First-principles data

At the r²SCAN+rVV10 level, AgSn2As3 (Cc) shows an enthalpy of formation of -0.03 eV per atom.

At the r²SCAN level, YMg2Cu9 (P63/mmc) shows an enthalpy of formation of -0.17 eV per atom.

At the r²SCAN level, TiCr5 (Cmmm) shows an enthalpy of formation of 0.07 eV per atom.

According to r²SCAN, YZn3 (Pnma) has an enthalpy of formation of -0.41 eV per atom. In the lab, it shows a formation enthalpy of -158.2 kJ/mol, or -0.4099 eV/atom (powder, 298 K, zinc vapour pressure by dew point).

At the r²SCAN+rVV10 level, ZnCoB4C16N16 (P-3m1) shows an enthalpy of formation of 0.23 eV per atom.

According to r²SCAN, Hf7Cu10 (Cmce) has an enthalpy of formation of -0.19 eV per atom.

According to r²SCAN, Sc2Rh3Sn (P-3m1) has an enthalpy of formation of -0.97 eV per atom.

At the r²SCAN level, Mg2Ag5Sn (Pbam) shows an enthalpy of formation of -0.10 eV per atom.

At the HSE06+D3 level, Ag2HgSnS4 (I-42m) shows an enthalpy of formation of -0.30 eV per atom.

At the r²SCAN level, Ta4GeB (P4/mcc) shows an enthalpy of formation of -0.52 eV per atom.

At the r²SCAN level, HfS (Fm-3m) (no spin) shows an enthalpy of formation of -1.24 eV per atom.

At the r²SCAN level, CuC4NH3I (P-1) shows an enthalpy of formation of -0.04 eV per atom.

At the r²SCAN level, Ba24CrTe15O72 (P3m1) shows an enthalpy of formation of -2.20 eV per atom.

According to r²SCAN, Ti3RhC2 (P6_3/mmc) has an enthalpy of formation of -0.90 eV per atom.

At the optB86b-vdW level, MgSeO4 (Cmcm) shows an enthalpy of formation of -1.52 eV per atom. In experiments on MgSeO4 (phase not stated), the formation enthalpy is -968.51 kJ/mol, or -1.673 eV/atom (298 K).

According to HSE, SrZrO3 (Pnma) has an enthalpy of formation of -3.42 eV per atom. Experimentally, it has a formation enthalpy of -1767.3 kJ/mol (298 K).

According to r²SCAN, ZnAl2S4 (I-4) has an enthalpy of formation of -1.20 eV per atom.

At the r²SCAN level, delafossite AgInO2 (R-3m) shows an enthalpy of formation of -1.25 eV per atom.

At the r²SCAN level, Ti3NbIr2 (Pmmm) shows an enthalpy of formation of -0.67 eV per atom.

According to r²SCAN+rVV10, BaSnSb2 (I4/mcm) has an enthalpy of formation of -0.67 eV per atom.

According to r²SCAN+rVV10, BiAsSe3 (R3m) has an enthalpy of formation of -0.23 eV per atom.

According to r²SCAN, CoTe7Se8O32 (P1) has an enthalpy of formation of -0.87 eV per atom.

At the r²SCAN level, Ti6Ga2N (P4/mmm) shows an enthalpy of formation of -0.75 eV per atom.

According to r²SCAN+U, Ca8CrMo15O32 (C2/m) has an enthalpy of formation of -2.37 eV per atom.

According to r²SCAN, SrPt4As6 (C2/c) has an enthalpy of formation of -0.77 eV per atom.

According to r²SCAN, NaIrB (Fmmm) has an enthalpy of formation of -0.29 eV per atom.

According to r²SCAN, spinel Y2CdS4 has an enthalpy of formation of -1.96 eV per atom.

At the HSE06+D3 level, MgInGaTe4 (I-4) shows an enthalpy of formation of -0.56 eV per atom.

At the r²SCAN level, Ni5(PO4)4 (P-1) shows an enthalpy of formation of -1.82 eV per atom.

At the r²SCAN level, CaCu3Ti4O12 (Im-3) shows an enthalpy of formation of -2.58 eV per atom.

At the r²SCAN+rVV10 level, YbIn2 (P63/mmc) shows an enthalpy of formation of -0.59 eV per atom.

At the r²SCAN+D4 level, BiTeSe (C2/m) shows an enthalpy of formation of -0.28 eV per atom.